DFT results

The (100) surface of Ga2O3 (space group Pbcn) (14.7 Å film) was studied in HISS, where its electron affinity (EA) equals 3.03 eV. Experiment gives Ga2O3 (C2/m) an electron affinity of 4 eV (single crystal, (100) face, photoemission spectroscopy).
Within DFT-LDA, Zn on the Ga site (next to 1 N) in trigonal Al6Ga2N7P (space group P3m1) (12.5% Zn-doped) is found to have a density of states within about 0.4 eV of the Fermi energy of 0.056 states/eV per atom.
Within TASK, orthorhombic FePt (space group Pmma) is found to have a density of states within about 0.4 eV of the Fermi energy of 0.698 states/eV per atom and a largest local spin magnetic moment μ_spin of 3.365 μB. In the lab, FePt (CuAuI type, P4/mmm) shows an ordered moment of 2.8 μB (for Fe, 300 K, ordered, moment parallel to c, neutron diffraction).
Within hybrid DFT (HSE06), As on the O site (site 1 of 2) in ramsdellite O2Ti (1/16 substitution) is found to have a theoretical width of the largest electronic gap close to EF of 0.823 eV, a theoretical energy gap between occupied and unoccupied states of 0.627 eV, a net magnetic moment of the simulation cell (spin only) of 1 μB and a largest local spin magnetic moment μ_spin of 0.428 μB. Experimentally, undoped O2Ti (phase not stated) has a band gap of 3.2 eV.
Within PET-OMAD-S (machine-learned potential), tetragonal C3Nb2Ta (space group P4/nmm) is found to have a ΔHf of -0.65 eV per atom.
A (010)-oriented film of LuO4Y (thickness ≈ 7 Å, indices referred to the ordered cell) was studied in rev-vdW-DF2, where its ionization potential equals 4.42 eV.
Within hybrid DFT (HSE06), orthorhombic Li2N12NaNb3Sc6 (space group Fmm2) is found to have a theoretical bandgap energy of 1.77 eV.
Within DFT (r2SCAN), Lu on the Sc site (site 2 of 2) in rhombohedral InN7Sc4Y2 (space group R-3m) (1/12 substitution) is found to have an a of 3.299 angstrom, a cell parameter along the c axis of 56.01 angstrom, an avg. dopant–NN distance (6 neighbors) of 2.337 angstrom and an atomic volume change ΔΩ/Ω0 of 0.756 %.
Cd on the Au site in cubic AuGeZn (space group F-43m) (1/8 substitution) was studied in hybrid DFT (HSE06) (remark: doubtful), where its substitution energy equals 0.96 eV.
Within MACE-MPA-0 (machine-learned potential), the (1 1 0) surface of cubic CuGaNiRh (space group F-43m) (6.1 Å thick layer) is found to have an E_surf of 1.50 J/m².
Within DFT-LDA, the (11-20) surface of NaLuSe2 (space group R-3m) (6.0 Å film) is found to have an electron affinity (EA) of 3.44 eV.
Within hybrid DFT (HSE06), the (1 0 0) surface of tetragonal AsBaFMg (space group P4/nmm) (6.5 Å thick layer) is found to have an average nearest-neighbor distance of 2.550 angstrom, a film thickness (nucleus to nucleus) of 4.502 angstrom and a shortest nearest-neighbor distance of 2.495 angstrom.
monoclinic C6CrNb4Zr (space group P2/m) was studied in PBEsol+DMFT (remark: not the ground state), where its maximum long-time d-shell magnetic moment in the paramagnetic phase equals 1.446 μB and its max. instantaneous d moment equals 2.318 μB.
Within hybrid DFT (HSE06), the (10-10) surface of Au5Cu (space group P-62m) (12.7 Å film) (remark: doubtful: it includes the strain energy of another functional's geometry) is found to have an E_surf of 1.02 J/m².
A neutral S monovacancy in trigonal Hf2S2Se4Ti (space group P-3m1) (36-atom supercell, referenced to the pure elements) was studied in PET-OMat-S (machine-learned potential) (remark: doubtful: it includes the strain energy of another functional's geometry), where its E_form equals 1.70 eV.
Within DFT (r2SCAN), the (1 0 0) surface of tetragonal FeNiPdPt (space group I-4m2) (7.6 Å thick layer) is found to have a magnetic moment per atom of 1.25 Bohr magnetons per atom.
Within r2SCAN+rVV10, Ge substituting for B (6-fold site) in alpha-B (space group R-3m) (1 in 48) is found to have a substitution energy of 4.59 eV.
A (001)-oriented film of KMnO4 (thickness ~11 Å, S replacing the outermost O atoms) was studied in HISS, where its ionization potential equals 7.21 eV.
Within r2SCAN+SOC, the (101) surface of La5Ga4Al (space group P4/mmm) (3.6 Å film) is found to have a WF of 3.01 eV.
The (0 1 0) surface of monoclinic Cr3V4 (space group Cm) (7.2 Å thick layer) was studied in r2SCAN+rVV10, where its E_surf equals 3.61 J/m².
Within PET-OMat-S (machine-learned potential), the (1 1 0) surface of tetragonal C2CrNb2W (space group P4mm) (4.4 Å thick layer) is found to have an E_surf of 2.07 J/m².
A neutral Zr-on-In antisite in ScZr9In2 (space group P4/mmm) (24-atom cell, from the pure elements) was studied in DFT-LDA (remark: doubtful: it includes the strain energy of another functional's geometry), where its E_form equals 1.57 eV.
CoNi3 (space group R-3m) was studied in DFT (PBEsol), where its average volume per atom equals 10.4 Å³/atom.
orthorhombic MoO4Ta (space group Cmmm) was studied in DFT (r2SCAN), where its average volume per atom equals 11.4 Å³/atom.
Within HLE16, the (110) surface of β-Co2As2O7 (space group C2/m) (14.9 Å film) is found to have a WF of 7.99 eV.
Sr6Te3S2Se (space group C2) was studied in MACE-MPA-0 (machine-learned potential), where its ΔHf equals -1.91 eV per atom.
Within DFT (PBEsol), Ru2NiAl3 (space group P4/mmm) is found to have a ΔHf of -0.67 eV per atom.
Within DFT (r2SCAN), orthorhombic Al2InSb3 (space group Cmc21) is found to have an average distance between Al and its 4 nearest neighbours of 2.677 angstrom.
Within DFT (r2SCAN), monoclinic AuCNS (space group C2/c) is found to have a mean Au NN distance of 1.994 angstrom.
A neutral Se monovacancy (site 2 of 4) in monoclinic Mo4SSe4Te3 (space group Cm) (24-atom supercell, referenced to the pure elements) was studied in r2SCAN+rVV10, where its E_form equals 3.51 eV.
MgHg2Zn2Se5 (space group I-4m2) was studied in DFT (r2SCAN), where its theoretical width of the largest electronic gap close to EF equals 0.859 eV and its theoretical energy gap between occupied and unoccupied states equals 0.859 eV.
monoclinic Ba2Ir2O3S (space group Pm) was studied in DFT (r2SCAN), where its ΔHf equals -1.57 eV per atom.